Calculated properties

According to HSE, a (110) thin film of MgNi2Ga (roughly 8 Å in thickness, outermost Ga sites occupied by Al) has a theoretical energy band gap of 0.00 eV.
At the r²SCAN level, a sheet of HfTaNb2S8 in C2/m (1 layer) shows a theoretical energy band gap of 0.00 eV.
At the LDA level, NiAs-type AlAs shows a theoretical energy band gap of 0.00 eV. As measured, AlAs (phase not stated) has a band gap of 2.2 eV (at 0 or 4 K).
At the GGA-PBEsol level, the HfAgZn (11-20) surface in P-6m2 (9.0 Å thick layer) shows a theoretical energy band gap of 0.00 eV.
According to GGA-PBEsol, the (100) surface of Pt3Ni in I4/mmm (7.7 Å film) has a theoretical energy band gap of 0.00 eV.
At the HSE level, Fe3B2 in P4/mbm shows a theoretical energy band gap of 0.00 eV.
According to HSE, NiGaSnSiO6 in R3 has a theoretical energy band gap of 0.00 eV.
According to HSEsol, Nb8Fe in Fmmm has a theoretical energy band gap of 0.00 eV.
At the GGA-PBEsol level, LiPtPd2 in Cmmm shows a theoretical energy band gap of 0.00 eV.
At the HSE level, the Mg2BiN (11-20) surface in R-3m (9.9 Å thick layer) shows a theoretical energy band gap of 0.00 eV.
According to vdW-DF-C09, the MnAlSi (110) surface in I4mm (4.2 Å thick layer) has a theoretical energy band gap of 0.00 eV.
According to v2-sregTM, the (010) surface of MgIrP in P21/c (7.7 Å film) has a theoretical energy band gap of 0.00 eV.
According to HSE12s, ScBi3O6 in P21/c has a theoretical energy band gap of 3.45 eV.
According to GGA-PBEsol, AlGaO3 in P61 has a theoretical energy band gap of 3.43 eV. Experimentally, AlGaO3 (alloy, R-3c) has a band gap of 6.45 eV (film, XPS energy-loss onset).
At the HSE level, the TlSe-type InGaTe2 (100) surface (12.4 Å thick layer) shows a theoretical energy band gap of 0.58 eV.
According to HISS, the Mg2CdZnSe4 (100) surface in I-42m (8.9 Å thick layer) has a theoretical energy band gap of 1.46 eV.
According to HSE12s, a (11-20) thin film of KNaGe2As2 (roughly 8 Å in thickness, outermost Na sites occupied by Ag) (remark: doubtful: the cells may differ in a second way, such as a distortion that only some of them made, so their differences needn't come from the stated change) has a theoretical energy band gap of 0.94 eV.
At the rev-vdW-DF2 level, NbPtS4 in P2/m shows a theoretical energy band gap of 0.00 eV.
At the GGA-PBEsol level, the Nb5Mo4Cu (110) surface in P4/mmm (9.1 Å thick layer) shows a theoretical energy band gap of 0.00 eV.
According to BLYP, the RuRhNi2 (100) surface in I-4m2 (3.6 Å thick layer) has a theoretical energy band gap of 0.00 eV.
At the HSE level, LaZrPd2 in P4/mmm shows a theoretical energy band gap of 0.00 eV.
At the HSE06+D3(BJ) level, a sheet of Hf3TiS5Se3 in Cm (2 layers) shows a theoretical energy band gap of 1.18 eV.
According to HSE06@PBE, a 2D form of In2Ga2S3Se in Cm (2-layer) has a theoretical energy band gap of 2.30 eV.
At the HSE level, BaGe7As6P6 in P-1 shows a theoretical energy band gap of 1.39 eV.
According to HSE06+D3(BJ), a 2D form of GeSeTe in P3m1 (4-layer) has a theoretical energy band gap of 0.00 eV.
At the HSE level, the Ta3Mo2Fe (110) surface in P4/mmm (6.7 Å thick layer) shows a theoretical energy band gap of 0.00 eV.
At the HSE level, the Nb2W3Mo4 (11-20) surface in P-3m1 (4.5 Å thick layer) shows a theoretical energy band gap of 0.00 eV.
At the LDA level, a sheet of CrSCl in P3m1 (1 layer) shows a theoretical energy band gap of 0.87 eV.
At the HSE level, CsAgO in I4/mmm shows a theoretical energy band gap of 2.72 eV.
According to GGA-PBEsol, YCuSTe in P21/c has a theoretical energy band gap of 0.50 eV.
At the HSE06+D3 level, a 2D form of VOF3 in Cmc21 (2-layer) shows a theoretical energy band gap of 5.35 eV.
At the GGA-PBEsol level, the CaRu2Ga3 (110) surface in Cmcm (12.1 Å thick layer) shows a theoretical energy band gap of 0.00 eV.